First-principles data

## Ti₂HfSiO₈ (Cmm2), pressurized to 1.5 GPa
PBEsol0 results
theoretical smallest direct gap: 4.119 eV

## HgAg₂GeS₂Se₂ (Fmm2)
HSE06 results
theoretical smallest direct gap: 0.858 eV

## BiAuCaBa (F4̄3m)
HSE12s results
theoretical smallest direct gap: 0.935 eV

## BAl₂P₂Sb (P3m1)
HSE06 results
theoretical smallest direct gap: 2.235 eV

## Cd2SSe (I41/amd), at 2 GPa
HSE03 results
theoretical smallest direct gap: 1.373 eV

## Mg₄CdSeTe₄ (I4/mmm), pressurized to 4 GPa
LDA results
remark: doubtful: the gap is so narrow that the bands may be crossed or inverted
theoretical smallest direct gap: 0.267 eV

## Al₂GaInN₄ (R3̄m), under biaxial strain of +1% in the (0001) plane
HSE06 results
theoretical smallest direct gap: 3.626 eV

## GeSiO4 (Cmmm), +0.8% biaxial strain in the (010) plane
HSE06 results
theoretical smallest direct gap: 5.041 eV

## In2O3 (Pbcn), +4.5% biaxial strain in the (001) plane
HSE06 results
theoretical smallest direct gap: 1.970 eV
experiment: unstrained In2O3 (cubic bixbyite, Ia-3): band gap 2.9 eV

## Mg2SiO4 (P-3m1), +0.5% biaxial strain in the (0001) plane
vdW-DF-cx results
theoretical smallest direct gap: 4.847 eV
experiment: unstrained Mg2SiO4 (forsterite, Pnma): optical gap 7.5 eV (single crystal, onset of absorption, possibly excitonic, band gap may be higher, optical transmission)

## AgBO₂ (C2/m)
HSE12s results
theoretical smallest direct gap: 3.454 eV
hole mass (harmonic mean over directions): 2.173 m_e

## Al₆InN₇ (R3m), ε = +1% along [0001], all other strain components zero
HSE06 results
theoretical smallest direct gap: 2.423 eV

## antifluorite Li₂Te, -1.5% biaxial strain in (001), no Poisson relaxation
PBEsol+D3(BJ) results
theoretical smallest direct gap: 3.458 eV

## Zr₃S₃Se₂Te (Cm), under biaxial strain of -1.5% in the (001) plane
HSE06+D3(BJ) results
remark: doubtful
theoretical smallest direct gap: 0.514 eV

## In4TeSe2S (Cm)
vdW-DF3-opt1 results
theoretical smallest direct gap: 0.354 eV

## ZrZnO₃ (R3̄)
HSE06 results
theoretical smallest direct gap: 5.718 eV
hole mass (harmonic mean over directions): 1.566 m_e

## Ag2InGaTe4 (I-4), at 8 GPa
r2SCAN results
theoretical smallest direct gap: 1.095 eV
experiment: AgGa0.5In0.5Te2 (alloy, I-42d): band gap 1.12 eV (film, 295 K, optical absorption edge)

## BiAlZn₂O₆ (R3), under biaxial strain of -1% in the (112̄0) plane
PBE0 results
theoretical smallest direct gap: 3.338 eV

## Cd₂YAsO₆ (R3)
r2SCAN results
theoretical smallest direct gap: 2.505 eV

## AuCs₃I₂ (I4/mmm)
DSH results
theoretical smallest direct gap: 4.532 eV

## PtRbO₆I (P312), under biaxial strain of -1.6% in the (112̄0) plane
N12-SX results
theoretical smallest direct gap: 4.000 eV

## Ca2Si3O8 (C2/m), on the lattice of Ca2Ge3O8
HSE06 results
theoretical smallest direct gap: 5.859 eV

## Rb2ZrCl6 (P-3m1)
CAM-B3LYP results
theoretical smallest direct gap: 7.946 eV

## K2HgSe (Fm-3m)
GW (G0W0 from HSE06) results
theoretical smallest direct gap: 2.740 eV